First-principles data

CdInGaTe4 (space group P222) by r2SCAN+rVV10 (remark: doubtful: it includes the strain energy of another functional's geometry) -> heat of formation -0.44 eV/atom
Li6CoCl8 (space group Fm-3m) by DFT (PBEsol) -> heat of formation -1.62 eV/atom
InAl2NP2 (space group I-4m2) by PBE+D3 (remark: doubtful: it includes the strain energy of another functional's geometry) -> heat of formation -0.49 eV/atom
VTaSi2 (space group Cmmm) by DFT (PBE) -> heat of formation -0.24 eV/atom
CaCuF3 (space group P2/m) by PET-MAD-S 1.6 (machine-learned potential) -> heat of formation -2.88 eV/atom
PbCaF4 (space group R-3m) by PET-MAD-S 1.6+D3(BJ) (machine-learned potential) -> heat of formation -3.43 eV/atom
TiSiC2 (space group P3m1) by DFT (PBE) -> heat of formation -0.18 eV/atom
HfSiO4 (space group Cmmm) by DFT-LDA (remark: doubtful: it includes the strain energy of another functional's geometry) -> heat of formation -3.36 eV/atom [experiment: HfSiO4 (I41/amd): formation enthalpy -2050 kJ/mol (powder, 298 K, drop solution calorimetry)]
InB4Sb5 (space group R3m) by DFT-LDA -> heat of formation 0.40 eV/atom
LuScInN3 (space group Imm2) by DFT (PBEsol) -> heat of formation -1.26 eV/atom
InGaAlN3 (space group Cm) by SCAN (remark: doubtful: it includes the strain energy of another functional's geometry) -> heat of formation -0.72 eV/atom
W2Hf2S3Te5 (space group Pm) by DFT (PBE) (remark: doubtful: it includes the strain energy of another functional's geometry) -> heat of formation -0.59 eV/atom
W2Mo2Ge3Si5 (space group Amm2) by MACE-MPA-0 (machine-learned potential) -> heat of formation -0.26 eV/atom
ErYGaCd (space group F-43m) by DFT (PBEsol) -> heat of formation -0.52 eV/atom
Ta3VC4 (space group Pmmm) by DFT (PBEsol) -> heat of formation -0.61 eV/atom
HfSiC2 (space group R3m) by PET-OMat-S (machine-learned potential) -> heat of formation -0.02 eV/atom
Mg2CdZnSe4 (space group C2/m) by SevenNet-l3i5 (machine-learned potential) -> heat of formation -0.80 eV/atom
SnSi2CGe2 (space group P3m1) by r2SCAN+rVV10 -> heat of formation 0.36 eV/atom
CdSiSb2 (space group P4/mmm) by DFT (PBEsol) -> heat of formation 0.29 eV/atom
CaTiO2Cl2 (space group Pmm2) by PBE+D3(BJ) -> heat of formation -2.56 eV/atom
Ta3Re7 (space group P3m1) by MACE-MPA-0 (machine-learned potential) -> heat of formation 0.12 eV/atom
CaZrSn2Si2 (space group Imm2) by PET-MAD-S 1.6 (machine-learned potential) (remark: doubtful: it relaxed to a cell whose proportions differ from the given one's by over 8%) -> heat of formation -0.17 eV/atom
H4CaMgO4 (space group C2/m) by SevenNet-l3i5+D3(BJ) (machine-learned potential) -> heat of formation -1.84 eV/atom
Ba3CrMn2O9 (space group R3m) by PBE+U -> heat of formation -2.51 eV/atom